Compound  Symmetry  System  experiment  Theory  Remark  Result
AsBi<sub>6</sub>PSc<sub>8</sub>  Immm, orthorhombic  -1% biaxial strain parallel to (100)  -  DFT-PBEsol  -  volume per atom 24.0 Å^3/atom
LaNi2TaO6  R3  -  -  PBEsol+DMFT  -  maximum dynamically screened moment of a d shell in the paramagnetic state 1.873 μB; largest unscreened (instantaneous) d-shell local moment 1.914 μB
I<sub>6</sub>K<sub>2</sub>Ta  Fm-3m, cubic  -  -  DFT (LDA)  -  density of states within about 0.2 eV of the Fermi energy 0.720 states/eV per atom
Fe<sub>2</sub>HfO<sub>6</sub>Sr  P-6m2, hexagonal  -  -  PET-OMat-S (machine-learned potential)  without LO-TO splitting  highest phonon wavenumber at q = 0 (without LO–TO splitting) 678 cm-1
TaTiCu  P4/nmm  -  -  DFT-r2SCAN  -  density ρ 10.40 g cm⁻³; average nearest-neighbour interatomic distance 2.714 Å; unit-cell parameter a 2.828 Å; lattice constant c 11.68 Å; Ta-site bond length averaged over the 13 nearest neighbours 2.940 Å
MoS<sub>2</sub>Se<sub>2</sub>V  R3m, rhombohedral  -0.8% biaxial strain parallel to (0001)  -  rev-vdW-DF2  -  density of states within about 0.2 eV of the Fermi energy 0.287 states/eV per atom; spin polarization around the Fermi energy -35.28 %; maximum local spin moment 0.719 μB; E(ε) − E(0) 1.659 meV per atom; mean biaxial stress (tension positive) -1.740 GPa
strontium metatantalate (SrTa<sub>2</sub>O<sub>6</sub>)  P4/mmm, tetragonal  -  SrTa2O6 (Pnma): volume 13.12 Å³/atom (diffraction)  DFT-PBEsol  -  volume per atom 13.7 Å^3/atom
GeSSnTe  P4/mmm, tetragonal  -  -  SCAN  -  volume per atom 26.0 Å^3/atom
auric chloride (AuCl<sub>3</sub>)  P2<sub>1</sub>/c, monoclinic  -0.5% biaxial strain parallel to (001)  unstrained AuCl3 (P21/c): volume 26.81 Å³/atom (diffraction)  HSE06+D3  -  volume per atom 28.4 Å^3/atom
Al<sub>2</sub>BaO<sub>6</sub>Ti  P2<sub>1</sub>/c, monoclinic  under an applied pressure of 2.5 GPa  -  DFT-PBEsol  -  volume per atom 12.3 Å^3/atom
C<sub>10</sub>H<sub>8</sub>N<sub>2</sub>S<sub>2</sub>  P2<sub>1</sub>/c, monoclinic  under an applied pressure of 1.5 GPa  -  LC-ωPBE  -  calculated minimum vertical band gap 8.658 eV
FePdPt<sub>2</sub>  Imm2, orthorhombic  -  -  DFT-PBEsol  -  volume per atom 14.4 Å^3/atom
La4ZnAg5  Amm2  -  -  r²SCAN+SOC  -  volume per atom 26.0 Å^3/atom
Cs<sub>4</sub>HfO<sub>4</sub>  C2/m, monoclinic  -  -  DFT-HSE06  -  calculated minimum vertical band gap 1.987 eV
FeNi9Cu2  P4/mmm  +2.4% uniaxial strain along [001]  -  LAK  -  magnetization M 0.76 μB per atom
Ti5RuFe4  P4/mmm  +2.4% uniaxial strain along [110]  -  DFT-r2SCAN  -  density of states within about 0.2 eV of the Fermi energy 0.206 states/eV per atom; E(ε) − E(0) 5.743 meV per atom; uniaxial stress (tension positive) 6.225 GPa
BaHfO<sub>6</sub>Pb<sub>2</sub>  F-43m, cubic  -  -  DD-RSH-CAM  -  calculated minimum vertical band gap 4.923 eV; median photon energy of the optical transitions 9.429 eV
FeMnNiPd  Pmmm, orthorhombic  -  -  PET-OMat-S (machine-learned potential)  -  volume per atom 13.0 Å^3/atom
Co7Al2  P-3m1  no spin  -  vdW-DF-C09  doubtful: it includes the strain energy of another functional's geometry  relative energy (reference: run with ferromagnetic initial moments) 179.4 meV per Co atom
manganese diselenide (MnSe<sub>2</sub>)  Cmmm, orthorhombic  -  MnSe2 (P-3m1): saturation moment per atom 1.3 μB (monolayer, film, approximate, MBE-grown on GaSe-seeded GaAs)  DFT-r2SCAN  -  magnetization M 0.00 μB per atom
rhombohedral graphite (carbon)  -  uniaxial strain ∥ [0001]: +2%, transverse dimensions constant  -  r²SCAN+rVV10  -  average nearest-neighbour interatomic distance 1.419 Å; minimum distance from C to its nearest neighbors 1.419 Å; longest center-to-vertex distance in the C coordination polyhedron 1.419 Å
NaGaTe2 (sodium gallium telluride)  No. 115  +1% (001) biaxial strain  -  PET-OMat-S (machine-learned potential)  -  volume per atom 35.9 Å^3/atom
CdFeMn  Pnma, orthorhombic  using the MnFeGa cell parameters  -  DFT-HSE06  -  density of states within about 0.4 eV of the Fermi energy 0.197 states/eV per atom; spin polarization around the Fermi energy 3.36 %; maximum local spin moment 4.147 μB
Mg2GaAl3O8  R3m  +2.4% biaxial strain in the (10-10) plane  -  DFT-r2SCAN  -  directionally averaged hole effective mass (harmonic mean) 1.564 m_0; E(ε) − E(0) 12.77 meV per atom; mean biaxial stress (tension positive) 8.857 GPa
AgIrS<sub>2</sub>  P-3m1, trigonal  -  -  DFT-PBEsol  -  volume per atom 16.9 Å^3/atom
CCrMoN  P3m1, trigonal  -2% biaxial strain parallel to (0001)  -  WC  -  calculated E<sub>g</sub> 0.00 eV
B<sub>6</sub>CaCrV  Imm2, orthorhombic  ε<sub>biax</sub> = +1.6% in the (001) plane, all other strains zero  -  PET-OMAD-S (machine-learned potential)  -  E(ε) − E(0) 6.627 meV per atom; mean biaxial stress (tension positive) 6.936 GPa
KNbO<sub>4</sub>Rb<sub>2</sub>  I-42m, tetragonal  -  -  PBE0  -  calculated E<sub>g</sub> 5.42 eV
BaZn2  Imma  -  -  DFT-HSE06  -  bulk modulus B 27 GPa
Co6SnTeSe  I4mm  no spin  -  DFT-PBEsol  doubtful  lattice constant c 18.03 Å; density ρ 9.243 g cm⁻³
CaCuRuSi<sub>2</sub>  I-4m2, tetragonal  ε<sub>biax</sub> = -1.5% in the (001) plane, all other strains zero  -  OFR2  doubtful  E(ε) − E(0) 6.372 meV per atom
CrO<sub>3</sub>Si  Pmma, orthorhombic  -  -  vdW-DF-C09  not the ground state  maximum local spin moment 3.676 μB